compound; symmetry; case; expt.; method; remark; result
KNaTe; P4/nmm; -; KNaTe (Pnma): volume 33.78 Å³/atom (diffraction); DFT (r2SCAN); -; volume 35.0 A^3/atom
ordered Cd0.5Zn0.5S; P-4m2; (001) plane strained biaxially by -1.2%; -; PBE+D3(BJ); -; calculated min. direct gap 1.596 eV
2H-MoSSe; P63mc; (0001) plane strained biaxially by +1%; MoSSe (Janus 2H-type monolayer, P3m1): highest zone-centre phonon 441 cm⁻¹ (monolayer, 298 K, Raman); rev-vdW-DF2; without LO-TO splitting; highest Γ-point phonon frequency 426 1/cm
HfZrCN; P3m1; -; -; DFT-LDA; -; volume 11.8 A^3/atom
β-elemental tin; I41/amd; (001) plane strained biaxially by -2.4%; -; GFN1-xTB (tight binding); -; lowest optical phonon frequency at Γ (imaginary shown as negative) -52.01 1/cm
rock-salt titanium(III) nitride; Fm-3m; external pressure of 1.5 GPa; TiN (Fm-3m) at ambient pressure: volume 9.49 Å³/atom (diffraction); MEAM (force field); -; volume 9.5 A^3/atom
rock-salt hafnium(III) nitride; Fm-3m; -; volume 11.53 Å³/atom (diffraction); DFT (PBE); -; volume 11.8 A^3/atom
TiTaVC3; I4mm; -; -; DFT (PBEsol); without LO-TO splitting; highest Γ-point phonon frequency 731 1/cm